At the r²SCAN-L level, a Vac_Sc^{0} center in trigonal ScHfN in P3m1 (27-atom host supercell, chemical potentials taken from the elemental phases) (remark: doubtful: it includes the strain energy of another functional's geometry) shows a defect formation energy of 3.22 eV. According to r²SCAN, an Au_Nb center in fergusonite lutetium niobate (1/4 substitution) has a computed widest gap near the Fermi level of 1.790 eV and a computed gap between filled and empty levels of 1.790 eV. According to mBEEF, the (110) surface of RuIr5 in P4/mmm (5.7 Å film) has a work function of 5.45 eV. According to LDA, orthorhombic NaIn2I3 in Immm has a hole mass (harmonic mean over directions) of 0.382 m_e. According to rVV10, Br substituting for Te (3-fold site) in In3Te4 in R-3m (1 in 16) (remark: doubtful) has a density of states within about 0.4 eV of the Fermi level of 0.323 states/eV per atom. According to PBEsol, a Ge_As center (site 1 of 2) in triclinic AsTeS2 in P1 (1/8 substitution) has a lattice constant a of 4.351 Å, a lattice constant b of 5.919 Å, a lattice constant c of 8.500 Å, a mean distance from the doped site to its 3 nearest neighbours of 2.375 Å and a change in volume per atom of -6.911 %. According to LDA (VWN), the (101) surface of TiZn in P4/mmm (13.5 Å film) (remark: doubtful: it includes the strain energy of another functional's geometry) has a surface energy of 2.06 J/m². According to HSE06, tetragonal MgZrN2 in I41/amd has a computed band gap of 1.61 eV. According to r²SCAN, the (111) face of cubic thallium hexachloroplatinate in Fm-3m (5.6 Å thick film) has an electron affinity of 4.91 eV. At the HSE06+D3(BJ) level, an isolated sheet of monoclinic BiIn3Te6 in P21/m (layer count 2) shows a computed smallest direct gap of 0.824 eV. According to HSE06, a neutral O interstitial in Y3Ni2AuIn3 in P31m (27-atom cell) has a density of states within about 0.4 eV of the Fermi level of 0.437 states/eV per atom. According to r²SCAN+D3(BJ)-ATM, a neutral Zr-on-V antisite in Zr3V2C5 in C2/m (30-atom cell, from the pure elements) (remark: doubtful: it includes the strain energy of another functional's geometry) has a defect formation energy of -1.25 eV. According to PBEsol, monoclinic TaMnFe2Co4As4 in Pm has an energy of formation of -0.29 eV per atom. According to HISS, monoclinic BeZn8Te9 in Cm (middle pair) (remark: doubtful: it includes the strain energy of another functional's geometry) has an interaction energy of the pair (negative for attraction) of -0.052 eV. According to r²SCAN, Cr substituting for W in WTi2SiC4 in P3m1 (1 in 4) has a substitution energy of -0.76 eV. At the PET-OMat-S (machine-learned potential) level, Cu2ZnCdGa2S6 in P1 shows a volume of 20.4 Å³ per atom. According to HSE06, orthorhombic lanthanum diselenide in Pma2 has a computed widest gap near the Fermi level of 0.627 eV and a computed gap between filled and empty levels of 0.627 eV. Measurements on LaSe2 (P21/c) find a band gap of 1.06 eV (film, optical transmission). At the r²SCAN level, a (10-10) film of ZrNi2Si (about 10 Å thick (on the ordered crystal's own axes), with Pt for the outermost Ni) shows a density of states within about 0.2 eV of the Fermi level of 0.632 states/eV per atom. According to PBEsol+DMFT, a Vac_O^{0} center (site 2 of 4) in monoclinic ZnTiNb2O8 in P2 (24 atoms/cell) has a largest lasting moment of a d shell in the paramagnet of 0.899 μB and a largest instantaneous moment of a d shell of 1.482 μB. According to MACE-MPA-0 (machine-learned potential), an Y_Au center in A15 Ta3Au (1/8 substitution) has a substitution energy of 2.47 eV. At the rigid-ion Morse (force field) level, monoclinic Ca5ZnO6 in C2/m shows a bulk modulus of 123 GPa. According to BEEF-vdW, a Pt_Pd center in monoclinic PdSn4 in C2/m (1/6 substitution) has a density of states within about 0.4 eV of the Fermi level of 0.448 states/eV per atom. At the HSE06 level, a Vac_Se^{0} center in rhombohedral CdZn5S3Se3 in R3 (24 atoms/cell) shows a mean outward shift of the defect site's first shell of neighbours of -0.247 Å and a largest shift of a host atom of 0.950 Å. According to HSEsol, the (110) face of cubic IrRhZnSn in F-43m (6.6 Å thick film) has a density of states within about 0.2 eV of the Fermi level of 0.408 states/eV per atom. According to rev-vdW-DF2, Bi substituting for Te in Hf3S5Te in P3m1 (1 in 4) (remark: doubtful: it includes the strain energy of another functional's geometry) has a substitution energy of 1.24 eV. At the HSE06 level, the (001) face of monoclinic Nb2Co7 in C2/m (5.8 Å thick film) (remark: doubtful: it includes the strain energy of another functional's geometry) shows a surface energy of 2.16 J/m². According to vdW-DF-cx, trigonal Pt2NiTe6 in P-31m (remark: doubtful: it includes the strain energy of another functional's geometry) has an energy of formation of -0.32 eV per atom. At the PET-MAD-S 1.6 (machine-learned potential) level, Cd2Zn4S3Se3 in Cm shows a bulk modulus of 62 GPa. According to r²SCAN+rVV10, a neutral Cs vacancy in Cs2CdNiF6 in Fm-3m (30-atom cell, from the pure elements) (remark: not the ground state; doubtful: the run may have ended in a false, metastable or unconverged electronic or spin state) has a defect formation energy of 5.94 eV. According to HSEsol, monoclinic Sn2SeSTe2 in Pm has a computed band gap of 0.00 eV. According to r²SCAN, a Zn_Ga center in tetragonal RhPtGa4 in P4/mmm (1/16 substitution) has a density of states within about 0.4 eV of the Fermi level of 0.415 states/eV per atom. At the HSE06 level, the (100) face of orthorhombic Ru2Ni3Al5 in Cmmm (6.1 Å thick film) (remark: doubtful: it includes the strain energy of another functional's geometry) shows a surface energy of 2.21 J/m².